First-principles data

compound  space group  system  method  result  measured
Cs2HfSe2S  Cmcm  -  HSE06  computed minimum direct band gap 2.45 eV  -
Cu$_{4}$Te$_{4}$I  Immm, orthorhombic  -  r2SCAN+rVV10  E$_{form}$ -0.1 eV per atom  -
Ti2Ge2SbTe  P4mm  -  PBEsol  300 K nanowire resistivity for a square cross section 8 nm on a side 50.0 micro-ohm cm  -
BaSbF  P4/nmm, tetragonal  -  r2SCAN+rVV10, from the optical spectrum  Drude plasma frequency 5.33 eV  -
TlIrBr6  R-3m  -  rev-vdW-DF2  atomic volume 35 A^3/atom  -
MgMnO$_{3}$  R$\bar{3}$, rhombohedral  -  r2SCAN+U  crystallographic density D$_{x}$ 4.37 g/cm³; energy relative to competing phases -5 meV/atom  -
KPbF$_{3}$  R3c, rhombohedral  -  r2SCAN  highest Γ-point phonon frequency without LO–TO splitting 382 1/cm; dominant Raman peak position (120–400 cm⁻¹ window) 142 1/cm; scattering efficiency S of the strongest band at Raman shifts from 120 to 400 cm⁻¹ 47.5 10⁻⁹ per cm and steradian; total Raman scattering efficiency in the 120–400 cm⁻¹ range (excluding LO modes) 187.3 10⁻⁹ per cm and steradian; peak area of the strongest Raman mode in the 120–400 cm⁻¹ region normalized to the area of the entire spectrum 22 %  -
Ta7Ga  Pm-3  -  PBEsol  crystallographic density D$_{x}$ 15.92 g/cm³; D(E$_{F}$) 0.67 per eV per atom  -
SbS$_{2}$  C2/m, monoclinic  -  r2SCAN+rVV10  atomic volume 25 A^3/atom  -
Pd$_{2}$Hg  I4$_{1}$/amd, tetragonal  -  r2SCAN+rVV10  computed band gap 0.0 eV  -
B2 MgTl  -  -  PBEsol, quasi-harmonic to first order  orientationally averaged linear TEC α at room temperature (GGA-PBEsol) 30.0 ×10⁻⁶ K⁻¹; GGA-PBEsol mean Grüneisen coefficient at room temperature 2.02  -
Ba$_{3}$GeS$_{5}$  Pnma, orthorhombic  -  r2SCAN+rVV10  atomic volume 27 A^3/atom  volume 27.49 Å³/atom (296 K, diffraction)
InGa$_{2}$Se$_{3}$  Cm, monoclinic  -  r2SCAN  lowest hole effective mass in any crystal direction 0.19 m0; m$_{h}$* along the heaviest direction 2.43 m0; hole DOS mass 1.14 m0; separation ΔE between the top valence band and the next lower band at the hole band edge 1.13 eV; closest approach in energy of the top valence band to the next lower band around the VBM 1.03 eV; depth of the highest opposite-spin valence state below the valence band maximum 0.00 eV  -
Ge$_{2}$SiH  R$\bar{3}$m, rhombohedral  -  r2SCAN+rVV10, averaged at 300 K  ⟨m$_{h}$*⟩ 0.49 m0  -
CsAlGeS$_{4}$  I$\bar{4}$, tetragonal  -  HSE06  computed band gap 4.2 eV  -
TlSnF3  Cc  -  r2SCAN+rVV10  net magnetic moment μ 0.0 μB/atom  -
PbHgI$_{4}$  P1, triclinic  -  r2SCAN+rVV10  atomic volume 41 A^3/atom  -
PdGaO$_{2}$  R$\bar{3}$m, rhombohedral  -  r2SCANh  atomic volume 11 A^3/atom  -
2H β-GaSe  -  -  rev-vdW-DF2  E$_{form}$ -0.6 eV per atom  GaSe (phase not stated): formation enthalpy -38 kcal/mol (298 K)
Na$_{4}$BaAs$_{2}$  R$\bar{3}$m, rhombohedral  -  DD-RSH-CAM with spin-orbit coupling  computed DD-RSH-CAM direct–fundamental gap difference E$_{g}$,dir − E$_{g}$ 0.00 eV  -
KLiZnO$_{2}$  Pnma, orthorhombic  -  HSE06  computed band gap 3.9 eV  -
rhombohedral NaNbO$_{3}$  R3c, rhombohedral  -  r2SCAN  hydrostatic piezoelectric coefficient d$_{h}$ 13.9 pC/N; minimum principal piezoelectric strain coefficient for a field along the polar axis -0.9 pC/N; highest piezoelectric charge constant in shear 174.0 pC/N; maximum thickness-shear electromechanical coupling coefficient k² 65.3 %  -
CsNbMoN4  P31c  -  r2SCAN  net magnetic moment μ 0.0 μB/atom  -
RaBaZnN$_{2}$  P4/nmm, tetragonal  -  r2SCAN+rVV10  crystallographic density D$_{x}$ 6.58 g/cm³; energy relative to competing phases 3 meV/atom; atomization energy per atom 3.61 eV per atom  -
Si5H3Cl  P3  -  HSE06+D3  computed minimum direct band gap 2.38 eV; crystallographic density D$_{x}$ 1.99 g/cm³  -
Ag$_{2}$GeS$_{3}$  Cmc2$_{1}$, orthorhombic  -  r2SCAN+rVV10  crystallographic density D$_{x}$ 4.85 g/cm³; energy relative to competing phases 7 meV/atom; atomization energy per atom 3.55 eV per atom  density 4.82 g/cm³ (orthorhombic, experimental)
CsTlO2  R-3m  -  r2SCAN  crystallographic density D$_{x}$ 8.31 g/cm³  -
NdCuOTe  P4/nmm  temperature: 600, doping: 20  a relaxation time of 10 fs in r2SCAN with spin-orbit coupling  doping-optimized n-type power factor at 600 K for a 10 fs scattering time 46.6 μW/(cm K²); p-type power factor maximised over carrier concentration at 600 K for a 10 fs scattering time 17.4 μW/(cm K²)  -
ScTeCl  Pmmn, orthorhombic  -  r2SCAN+D4  atomic volume 29 A^3/atom  -
LaZn$_{2}$Sn$_{2}$  I4/mmm, tetragonal  -  PBEsol  E$_{form}$ -0.4 eV per atom  -
BeZrN$_{2}$  P6$_{3}$/mmc, hexagonal  -  r2SCAN  atomic volume 13 A^3/atom  -
Ba$_{2}$Mg$_{2}$SnN$_{4}$  Ibam, orthorhombic  -  HSE06  computed band gap 2.7 eV  -